- B1 AlN, (001) in-plane biaxial strain of +1%: r2SCAN density 4.096 g/cm³, mean distance to the nearest neighbour 2.002 Å, shortest distance from N to its first shell of neighbours 2.002 Å, longest distance from N to its first shell of neighbours 2.037 Å, strain normal to the (001) plane -0.733 % [measured: unstrained AlN (P63mc): density 3.25 g/cm³ (ceramic)]
- BrI (Cmcm): HSE06+D3(BJ) (remark: doubtful: it relaxed to a cell whose proportions differ from the given one's by over 8%) calculated band gap 1.92 eV
- Y$_{2}$CoPtB (P4/mmm), (110) in-plane biaxial strain of +1.5%: MACE-MPA-0 (machine-learned potential) lowest optical phonon at the zone centre (negative if imaginary) -42.30 cm⁻¹
- L10 NiFe, [001]–[100] shear strain: +3.6%: HISS density of states within about 0.2 eV of the Fermi level 0.170 states/eV per atom, spin polarisation near the Fermi level 17.62 %, largest spin moment on one atom 3.327 μB, energy relative to the unstrained cell -71.92 meV/atom, shear stress 0.902 GPa [measured: unstrained NiFe (alloy, Fm-3m): ordered moment 2.6 μB (for Fe, neutron diffuse scattering)]
- Ti$_{5}$Cu (P4/mmm): PBEsol bulk modulus 123 GPa
- SrIn$_{2}$H$_{2}$ (P$\bar{3}$m1): HSE06 lowest optical phonon at the zone centre (negative if imaginary) 76.01 cm⁻¹
- Cr$_{3}$Bi$_{2}$ (R$\bar{3}$m): r2SCAN lowest optical phonon at the zone centre (negative if imaginary) 71.67 cm⁻¹
- BeHgZnSe$_{3}$ (Imm2): HSE06 calculated band gap 1.66 eV
- La$_{4}$Al$_{4}$SeS (C2/m): HISS+SOC volume 26.1 Å³ per atom
- Rh5Ni (P4/mmm), +1% uniaxial strain along [001]: HSE06 lowest optical phonon at the zone centre (negative if imaginary) 95.73 cm⁻¹
- Si$_{5}$Sn (I$\bar{4}$m2): WC (remark: doubtful: it includes the strain energy of another functional's geometry) energy of formation 0.09 eV per atom
- WMo3S6Te2 (P3m1), -1.2% biaxial strain in the (0001) plane: HSE06 calculated band gap 0.83 eV
- In3Al2P3Sb2 (R3m), on the lattice of In3Al2As3Sb2: r2SCAN+D3(BJ)-ATM+SOC calculated band gap 0.00 eV
- PbZn$_{4}$Te$_{2}$Se$_{3}$ (Cm): rev-vdW-DF2 energy of formation -0.49 eV per atom
- ZnAlGaSe$_{3}$Te (P1): rSCAN (remark: doubtful: it includes the strain energy of another functional's geometry) energy of formation -0.78 eV per atom
- SrTiPt2 (Cmmm): OFR2 density of states within about 0.4 eV of the Fermi level 0.639 states/eV per atom